Q: What does SG4 give for K2SnF6 (P-31m)?
A: The E<sub>form</sub> is -2.67 eV atom⁻¹.

Task: estimate the r²SCAN result for AgPt<sub>3</sub> intermetallic (Pmmm, no. 47).
Answer: density ρ 18.35 g/cm³, average nearest-neighbor distance 2.739 angstrom, lattice constant a 2.775 angstrom, b-axis length 4.061 angstrom, c-axis lattice parameter 5.567 angstrom and avg. NN distance at the Ag site (12 neighbors) 2.824 angstrom

Q: What does HSE give for chalcopyrite silver gallium disulfide (I-42d, no. 122) (remark: doubtful: two programs disagree under PBEsol)?
A: The theoretical bandgap energy is 2.23 eV.
In experiments on it, the band gap is 2.64 eV (300 K, direct, absorption).

Task: estimate the GGA-PBEsol result for Y3Mg2Al (P4/mmm) (on the lattice of Y3Ag2Al).
Answer: 300 K lattice-scattering resistivity in the basal plane 95.83 uOhm cm, phonon-limited resistivity along the c axis at 300 K 86.74 uOhm cm, electron-phonon coupling constant λ 0.733 and electronic MFP λ<sub>e</sub> (T = 300 K) 2.451 nm

Q: What does GW (G₀W₀@HSE06) give for LiRuF6 (P312)?
A: The theoretical bandgap energy is 5.90 eV.

Q: What does MACE-MPA-0 (machine-learned potential) give for magnesium zinc indium oxide (MgZn<sub>2</sub>In<sub>2</sub>O<sub>6</sub>) (R3m, no. 160)?
A: The E<sub>form</sub> is -1.80 eV atom⁻¹.

Task: estimate the r²SCAN result for Rb2TeI6 (Fm-3m) (on the lattice of Cs2TeI6).
Answer: average high-frequency dielectric constant 4.642, zero-frequency electronic refractive index (directional average) 2.155 and signed birefringence (n<sub>ε</sub> − n<sub>ω</sub>) 0.000

Task: estimate the AM05 result for zirconium zinc gallium germanide (Zr<sub>3</sub>ZnGa<sub>3</sub>Ge<sub>2</sub>) (P-62m, no. 189).
Answer: E<sub>form</sub> -0.52 eV atom⁻¹

Q: What does HSE give for KSeO<sub>2</sub>H (P2<sub>1</sub>/m, no. 11)?
A: The mean atomic volume is 18.3 A^3/atom.

Task: estimate the HSE result for InGaBAlP<sub>4</sub> (Pm, no. 6).
Answer: E<sub>form</sub> -0.27 eV atom⁻¹

Q: What does GGA-PBEsol give for Nb (columbium)?
A: The average DOS within approximately ±0.2 eV of the Fermi level is 1.509 states/eV per atom, the mean carrier speed at the Fermi energy is 5.678 10⁵ m/s, the direction-averaged ω<sub>p</sub> is 9.408 eV and the direction-averaged ρλ is 3.850 10⁻¹⁶ Ω m².
In the lab, it shows a plasma energy of 7.91 eV (from infrared Drude fit, optical) and a product of resistivity and mean free path of 3.72 10⁻¹⁶ Ω m² (the material constant of Mayadas et al.).

Q: What does r²SCAN give for magnesium zirconium sulfide (Mg<sub>6</sub>ZrS<sub>8</sub>) (Fm-3m, no. 225)?
A: The mean atomic volume is 18.9 A^3/atom.